Simulation summary

MS1 run on ZrPtSSe3 [P3m1, no. 156] finished: theoretical energy gap = 0.29 eV
MACE-MPA-0 (machine-learned potential) run on CaCu2As2 [P-3m1, no. 164] finished: compression modulus = 62 GPa
GFN1-xTB (tight binding) run on InAlPAs [Pmm2, no. 25], -1.5% axial strain in the [001] direction finished: volume per atom = 24.0 Å^3/atom
GLLB-SC run on AgCu2PS4 [Pmn2_1, no. 31], +1.6% axial strain in the [010] direction finished: theoretical minimum direct band gap = 2.643 eV
PBEsol run on Cs2SF4Cl2 [I4/m, no. 87] finished: static dielectric constant κ = 11.8
SCAN run on AgInSnSe4 [I-4, no. 82] finished: theoretical energy gap = 1.09 eV [expt.: AgInSnSe4 (tetragonal): band gap = 0.94 eV]
HSE06 run on TiRuAu2 [P4/mmm] finished: electronic DOS in a window of about ±0.2 eV centered on the Fermi energy = 0.161 states/eV per atom, average vF = 4.015 10⁵ m/s
rev-vdW-DF2 run on As4Se3 [R-3m, no. 166], +1.5% axial strain in the [1-100] direction (remark: without LO-TO splitting) finished: highest phonon wavenumber at q = 0 (without LO–TO splitting) = 257 cm^-1
PBEsol+DMFT run on SrNiCuZn [R3m, no. 160] finished: long-time d-shell moment in the paramagnet (maximum over sites) = 0.060 μB, largest instantaneous d-shell magnetic moment = 0.876 μB, quasiparticle mass renormalisation = 1.132
rVV10 run on L12 ScRh3, constrained to the TaRh3 lattice (remark: without LO-TO splitting) finished: highest phonon wavenumber at q = 0 (without LO–TO splitting) = 246 cm^-1
PBEsol run on ZnScS2 [R-3m] finished: compression modulus = 84 GPa
PBEsol run on MoN2 [P-6m2, no. 187], -3% biaxial strain parallel to (0001), zero out-of-plane strain (remark: without LO-TO splitting) finished: highest phonon wavenumber at q = 0 (without LO–TO splitting) = 1182 cm^-1
GAM run on Ta3B4 [Immm, no. 71] finished: volume per atom = 10.0 Å^3/atom [expt.: volume = 10.30 Å³/atom (diffraction)]
r2SCAN+D3(BJ) run on BaHfN2 [I-42d, no. 122] finished: theoretical minimum direct band gap = 2.735 eV [expt.: BaHfN2 (P4/nmm): smallest direct gap = 2.18 eV (298 K, diffuse reflectance)]
PET-OMat-S (machine-learned potential) run on CaSn2 [P-3m1, no. 164], +4.5% axial strain in the [11-20] direction finished: softest optical mode frequency at q = 0 (negative if unstable) = 115.0 cm^-1
PET-OMat-S (machine-learned potential) run on ordered Nb4Mo0.5W0.5 [P-1, no. 2] finished: polycrystalline shear modulus in the Voigt-Reuss-Hill approximation = 21.58 GPa, polycrystalline Young's modulus (Hill) = 62.33 GPa, ω_max(Γ) of the simulation cell = 212.3 cm^-1, energy relative to the composition-weighted average of Nb4Mo and Nb4W in their I4/m forms = -0.159 meV/atom, ν_VRH = 0.444, longitudinal acoustic velocity (polycrystalline average) = 4.742 km s⁻¹
r2SCAN+SOC run on Hg3Mg3S5Te [P3m1, no. 156] finished: volume per atom = 25.6 Å^3/atom
HISS run on Au2CuSn [R3m, no. 160] finished: theoretical energy gap = 0.00 eV
r2SCAN run on Nb4VCrC2N4 [Cm, no. 8], ε_biax = +3% in the (100) plane finished: softest optical mode frequency at q = 0 (negative if unstable) = 160.7 cm^-1
optPBE-vdW run on W2SnS5Te [Cm, no. 8] finished: volume per atom = 22.9 Å^3/atom
optPBE-vdW run on InGa3P3Sb [Pm, no. 6] finished: softest optical mode frequency at q = 0 (negative if unstable) = 44.91 cm^-1
r2SCAN run on K2BaSrI6 [R3, no. 146], ε_biax = -1% in the (0001) plane (remark: without LO-TO splitting) finished: highest phonon wavenumber at q = 0 (without LO–TO splitting) = 120 cm^-1
PET-MAD-S 1.6 (machine-learned potential) run on In5GaAlAsSb6 [Cm] finished: compression modulus = 46 GPa
HSE06+D3 run on Y2H2ClI3 [P3m1, no. 156] finished: unit-cell edge length a = 3.918 Å, c-axis lattice parameter = 15.19 Å, ρ = 4.902 g/cm^3, mean distance to the closest neighbouring atom = 2.640 Å